DFT results

crystal	symmetry	system	functional	remark	result	measured
Zn₃SiGe₂Cl₁₈	-	ultrathin sheet	PBEsol	-	CBM depth below vacuum 5.25 eV	-
B27-titanium monoboride	-	substitutional P impurity at the B site, on 1 of 16 sublattice sites	PBEsol	-	density of states N(E) averaged over approximately E_F ± 0.4 eV 0.516 states/eV per atom	-
titanium nickel tin (TiNiSn)	I4̄m2	substitutional Ir impurity at the Ni site, +0.75% (001) epitaxial strain, dopant fraction 1/8	PBE	-	energy of substitution -0.01 eV	-
W	Im-3m	neutral N interstitial, 32-atom cell	PBEsol	-	density of states N(E) averaged over approximately E_F ± 0.4 eV 0.512 states/eV per atom	-
vanadium tetrafluoride (VF₄)	P2₁/c	-	PBE+D3(BJ)	-	highest spin moment of any atom 0.976 μ_B	-
Fe₂SSe	P4mm	ultrathin sheet, thickness of 3 layers	r2SCAN	doubtful	E_vac − E_F 4.45 eV	-
LiAlTe2	I-42d	-	PBEsol	-	calculated density 4.050 g/cc; ⟨d_NN⟩ 2.654 Å; a-axis lattice constant 6.356 Å; cell length c 11.74 Å; Al–neighbour distance averaged over the 4 closest atoms 2.623 Å	a = 6.351, c = 11.691 Å
Ca3SnSe4	Pmmm	neutral F interstitial, 32-atom cell, from the pure elements	PBEsol	-	E_f -2.98 eV	-
La₂LuScO₆ (lanthanum lutetium scandium oxide)	R3	-	PW91	doubtful: it includes the strain energy of another functional's geometry	E_f -3.48 eV/atom	-
CaCl2	Fm-3m	-	HSE06	-	calculated largest energy gap near the Fermi level 6.318 eV; calculated energy of the lowest unoccupied state relative to the highest occupied state 6.318 eV	CaCl2 (Pnnm): band gap = 10.5 eV (single crystal, XPS and quantum yield)
SnSeTe	-	ultrathin sheet	PBEsol	-	a-axis lattice constant 3.907 Å; thickness between the outermost atoms 3.388 Å	-
Sb₂SeTe₂	R3m	ultrathin sheet, 1-layer	PBE+D3(BJ)	-	cleavage energy 0.49 J m-2	-
BiSbS₃	-	substitutional Ti impurity at the Bi site in a sheet, on 1 of 4 sublattice sites	PBE	doubtful: the moment doesn't fit the electron count, so bands are partly filled on this k-mesh	net spin magnetisation per cell 0.778 μ_B; highest spin moment of any atom 0.525 μ_B	-
intermetallic Co₃Al₄	C2/m	(001) surface plane, d_slab = 13.5 Å	PBEsol	-	E_vac − E_F 4.33 eV	-
Pb₂SSe	C2/m	(010) surface plane, d_slab = 8.4 Å	HSE06@PBE	-	CBM depth below vacuum 3.30 eV	-
InGaAlAs3	Imm2	(010) surface, 6.2 Å film	PBE	-	CBM depth below vacuum 4.69 eV	-
gallium phosphate (GaPO₄)	I4̄	(100) surface plane, d_slab = 7.4 Å	SCAN	-	ionization potential (IP) 8.97 eV	-
ScAl₂BiO₆ (scandium aluminum bismuth oxide)	R3	-	PBEsol	-	isotropic aggregate V_S 3.859 km/s; elastic Debye temperature θ_D 585.5 K	-
EuPbTe2	R-3m	-	PBE	-	highest spin moment of any atom 6.641 μ_B	-
intermetallic Li₂AgIn₂	R3m	-	PET-MAD-S 1.6 (machine-learned potential)	-	V/N 18.9 A^3/atom	-
CdZnSSe	P3m1	(112̄0) surface plane, d_slab = 6.1 Å	r2SCAN	-	calculated E_g (direct) 2.425 eV	Cd0.5Zn0.5S0.5Se0.5 (wurtzite, P63mc): band gap = 2.43 eV (film, 300 K, optical transmission)
α-potassium borohydride	F4̄3m	-	LDA	-	V/N 10.5 A^3/atom	KBH4 (P42/nmc): volume = 12.01 Å³/atom (diffraction)
GaAl3N4	Pm	Cd substituting for Al (site 1 of 3), 1 in 12	r2SCAN	-	a-axis lattice constant 5.061 Å; length of lattice vector b 3.161 Å; cell length c 5.480 Å; mean dopant–neighbour distance over the 4 closest atoms 2.182 Å; atomic volume change ΔΩ/Ω_0 2.923 %	-
TiSi3C4	P3m1	(11-20) surface, 7.8 Å film	PBEsol	-	surface formation energy 2.46 J m-2	-